First-principles data

Compound & Symmetry & Case & Theory & Remark & Result & observed \\
\hline
(310) ordered In$_{0.2}$Al$_{0.8}$P surface & #36 & - & DFT (r2SCAN) & - & γ$_{surf}$ 0.9 J m⁻² & - \\
(102) Ti$_{2}$BeAl surface & #123 & - & DFT (r2SCAN) & - & γ$_{surf}$ 1.9 J m⁻² & - \\
CaPdSn2O6 & Cmmm & - & r²SCAN+rVV10 & - & heat of formation -2.0 eV/atom & - \\
Pd$_{12}$Cu$_{3}$Sb$_{4}$ & #176 & - & DFT (r2SCAN) & - & shear elastic modulus 13 GPa; elastic modulus (E) 39 GPa & - \\
NaSrTaSiO$_{6}$ & #216 & - & hybrid DFT (HSE06) & - & calculated electronic band gap 4.9 eV & - \\
RaBaPt & #216 & - & r²SCAN+rVV10 & - & V/N 38 A^3/atom & - \\
(001) MgTi$_{2}$B$_{6}$ surface & #12 & slab: large & the study of adsorption in BEEF-vdW (on RPBE's structures) & - & BEEF-vdW ensemble uncertainty in the Cl adsorption energy 0.14 eV; BEEF-vdW ensemble standard deviation of the OH adsorption energy 0.20 eV; BEEF-vdW ensemble spread of the difference between the Cl* and OH* binding energies 0.12 eV & - \\
Na$_{2}$Sr$_{3}$CaZn$_{5}$Si$_{5}$ & #160 & - & r²SCAN+rVV10 & - & calculated electronic band gap 0.0 eV & - \\
orthorhombic PdSe$_{2}$ & #61 & start: HSE06 & GW (G₀W₀@HSE06) & - & calculated electronic band gap 0.7 eV & band gap = 0.5 eV (layered pentagonal, optical transmission and reflection) \\
(010) La$_{2}$NiN surface & #63 & - & DFT (r2SCAN) & on the LaN side of (010), nearest to La and N & r2SCAN final-state (FS) energy of CH$_{4}$ split into neighbouring adsorbates 0.28 eV & - \\
perovskite HoGaO$_{3}$ & - & - & DFT (r2SCAN) & - & V/N 11 A^3/atom & - \\
Ra$_{2}$MnO$_{3}$ & #62 & - & r²SCAN+U & - & V/N 19 A^3/atom & - \\